crystal	space group	case	method	work function [eV]	measured
(11-20) Al2CoFe4 surface	R-3m	-	r2SCAN	4.7	-
(032) PbHg5 surface	Pmmn	-	PBEsol	4.3	-
(130) Ti2Ge3Si surface	C2221	-	r2SCAN	4.2	-
(210) IrRhB surface	Pnma	-	r2SCAN	5.4	-
(113) AuSmSb2 surface	P4/nmm	-	r2SCAN	4.2	-
(112) MoTa6 surface	C2/m	-	r2SCAN	4.8	-
La4In2O	I4/mmm	(103) surface	PBEsol	2.5	-
(102) Mo2Pr3N6 surface	I4/mmm	-	r2SCAN	3.0	-
(10-1) Sn4Co3 surface	C2/m	-	r2SCAN	4.4	-
(211) A15 V3Si surface	Pm-3n	-	PBEsol	4.1	V3Si (A15 (beta-tungsten structure), Pm-3n): work function = 4.4 eV ((001) face, previous measurement quoted)
(210) OsScB2 surface	Pnma	-	r2SCAN	4.5	-
(031) PtY3 surface	Pnma	-	r2SCAN	3.3	-